Comparing methods with experiment: C12

grossular (Ca3Al2Si3O12). Calculations give 92.6 GPa with PBE0, 93.6 GPa with DFT-r2SCAN and 92.3 GPa with DFT-HSE06. In the lab it is 91 GPa (295 K, Brillouin scattering).

cubic RbMnF3. Calculations give 42.6 GPa with r²SCAN+U. Measurements give 42.1 GPa (single crystal, 298 K, adiabatic) and 42.2 GPa (single crystal, 300 K, sound velocity).

cinnabar (HgS) (P3221). Calculations give 6.37 GPa with DFT-PBEsol, 8.95 GPa with rev-vdW-DF2 and 20.47 GPa with DFT (LDA). Experiment gives 7.02 GPa (cinnabar, single crystal).

α-LiIO3. Calculations give 34.72 GPa with DFT-PBEsol, 34.2 GPa with DFT-r2SCAN and 38.14 GPa with PET-OMAD-S (machine-learned potential). Experiment gives 39 GPa (α, hexagonal, single crystal, 293 K, ultrasonic), 31.9 GPa (α, single crystal) and 31.84 GPa (hexagonal, single crystal, 298 K, constant electric field).